Computed values

[DFT-PBEsol] tetragonal cerium ruthenium silicide CeRu₂Si₂ (I4/mmm), -3% [100] uniaxial strain, lateral dimensions fixed: computed band gap = 0.0 eV; vs measured: unstrained CeRu2Si2 (I4/mmm): band gap 0 eV (a metal, no gap)
[DFT-PBE] ScNbNi2 (Pm), -1.5% uniaxial strain along [001]: density of states within about 0.2 eV of the Fermi level = 0.817 states/eV per atom, mean Fermi velocity = 1.925 10⁵ m/s, energy relative to the unstrained cell = 0.715 meV/atom, uniaxial stress, positive in tension = -0.929 GPa
[PBE+D3(BJ)] gray selenium (Se), +2% [0001] uniaxial strain, lateral dimensions fixed: mean distance to the nearest neighbour = 2.450 Å, shortest distance from Se to its first shell of neighbours = 2.450 Å, longest distance from Se to its first shell of neighbours = 2.450 Å
[PBE0] tetragonal Ba1 Cu2 I1 P1 (I4mm): computed band gap = 1.7 eV
[GW (G0W0@PBE)] marcasite-type iron diphosphide (Pnnm): computed smallest direct gap = 0.914 eV
[DFT-PBEsol] trigonal lanthanum scandate (P3m1): lattice constant a = 3.679 Å, lattice constant c = 5.780 Å, density = 5.681 g/cm³, mean distance to the nearest neighbour = 2.180 Å, shortest distance from Sc to another atom = 1.984 Å; vs measured: LaScO3 (perovskite, Pnma): density 5.786 g/cm³ (from unit-cell volume)
[MACE-MPA-0 (machine-learned potential)] tetragonal lithium calcium tantalum oxide Li₂CaTa₂O₇ (I4/mmm): volume = 12 Å³/atom
[PBE0] monoclinic ordered HfSe₁.₅Te₀.₅ (Cm), ordered P3m1 structure (remark: doubtful: it includes the strain energy of another functional's geometry): energy relative to the P21/m order = -1.227 meV/atom
[DFT-PBE] trigonal intermetallic RhPt₂ (P-3m1): lowest optical phonon at the zone centre (negative if imaginary) = 73.60 cm⁻¹
[MACE-MPA-0 (machine-learned potential)] trigonal Mn2 O1 Te1 (P3m1) (remark: doubtful: it relaxed to a cell whose proportions differ from the given one's by over 8%): shear modulus (Hill average) = 11.54 GPa, Young's modulus (Hill average) = 32.14 GPa, elastic constant C11 = 60.41 GPa, elastic constant C12 = 32.61 GPa, elastic constant C13 = 41.19 GPa, elastic constant C33 = 126.5 GPa
[rev-vdW-DF2] CdSiS2 (P-6m2): volume = 22 Å³/atom
[DFT-PBEsol] tetragonal rhodium dioxide (P4₂/mnm): lattice constant a = 4.465 Å, lattice constant c = 3.079 Å, density = 7.299 g/cm³, mean distance to the nearest neighbour = 1.939 Å, shortest distance from O to its first shell of neighbours = 1.939 Å, longest distance from O to its first shell of neighbours = 1.963 Å; vs measured: a = 4.486, c = 3.088 Å (rutile), density 7.2 g/cm³
[DFT-PBE] 4H-germanium (P6₃/mmc): lattice constant a = 4.068 Å, lattice constant c = 13.31 Å, density = 5.056 g/cm³, mean distance to the nearest neighbour = 2.488 Å; vs measured: a = 3.99, c = 13.107 Å (4-layer polytype, powder X-ray diffraction refinement); Ge (α, Fd-3m): density 5.32 g/cm³
[PET-OMat-S+D3(BJ) (machine-learned potential)] orthorhombic As1 Nb1 O10 Ta2 (Amm2), (001)-plane biaxial strain: +1.5%: energy relative to the unstrained cell = 3.742 meV/atom, mean in-plane stress, positive in tension = 2.444 GPa
[DFT-PBEsol] monoclinic yttrium zirconium oxide Y₂ZrO₅ (C2/c), (001)-plane biaxial strain: +0.75%: computed band gap = 4.2 eV
[PET-OMat-S (machine-learned potential)] tetragonal As1 Li2 O6 Ta1 (P4/m): bulk modulus = 162 GPa